Computed values

chalcopyrite MgSiP2 in I-42d | DFT-PBE | static dielectric constant 11.1
SrKCO$_3$F in P-6m2 | DFT (r2SCAN) | static dielectric constant 11.2
vacancy-ordered double perovskite Rb2PtCl6 in Fm-3m | DFT-PBEsol | static dielectric constant 6.4
Ni$_3$Rb$_2$S$_4$ in Fmmm, -0.75% axial strain in the [010] direction | DFT-PBEsol (remark: doubtful) | static dielectric constant 10.1
VCa$_2$N$_3$ in C2/c, ε$_{biax}$ = +2.25% in the (001) plane, all other strains zero | DFT-PBEsol | static dielectric constant 18.8
α-trilithium nitride, ε$_{biax}$ = +1% in the (0001) plane | DFT (r2SCAN) | static dielectric constant 10.2 [experimental value: unstrained Li3N (P6/mmm): static permittivity 10.5 (in the basal plane, infrared reflectivity)]
tetragonal silicon(IV) sulfide | DFT-PBEsol | static dielectric constant 7.9
C in Fd-3m, at 2 GPa | DFT-PBE | static dielectric constant 5.8 [experimental value: C (diamond, Fd-3m) at ambient pressure: static permittivity 5.5 (298 K)]
K2NaAlF6 in Fm-3m, +1.5% biaxial strain in the (111) plane, other dimensions held | DFT-PBE | static dielectric constant 8.3
HfZrO4 in Cmmm, at 12 GPa | DFT-PBEsol | static dielectric constant 27.0 [experimental value: Hf0.5Zr0.5O2 (alloy, Pca21): static permittivity 36 (10 nm film, 1 kHz, zero bias, oxygen-rich (10 s ozone dose), ferroelectric, small-signal capacitance)]
β-Si3N4 in P63/m, +1.2% biaxial strain in the (0001) plane | DFT-PBEsol | static dielectric constant 8.3 [experimental value: unstrained Si3N4 (P63/m): static permittivity 7.9 (ceramic, hot-pressed, at 10 GHz)]
wurtzite GaN in P63mc, +1.5% biaxial strain in the (0001) plane, other dimensions held | DFT-PBE | static dielectric constant 11.5 [experimental value: unstrained GaN (hexagonal, P63mc): static permittivity 9 (298 K)]
SnHf$_3$O$_8$ in P-43m | DFT-PBE | static dielectric constant 36.2 [experimental value: SnHf3O8 (alloy, Pbcn): static permittivity 13 (dielectric measurement)]
AlBN2 in P-4m2, +2% biaxial strain in the (100) plane | DFT-PBE | static dielectric constant 11.5
ordered Ge$_{1.5}$Si$_{1.5}$N$_4$ in Imm2, ε$_{biax}$ = -1.5% in the (001) plane | DFT (LDA) | static dielectric constant 13.6
gallium monophosphide | DFT-PBE | static dielectric constant 12.9 [experimental value: static permittivity 11.1 (zincblende, 298 K)]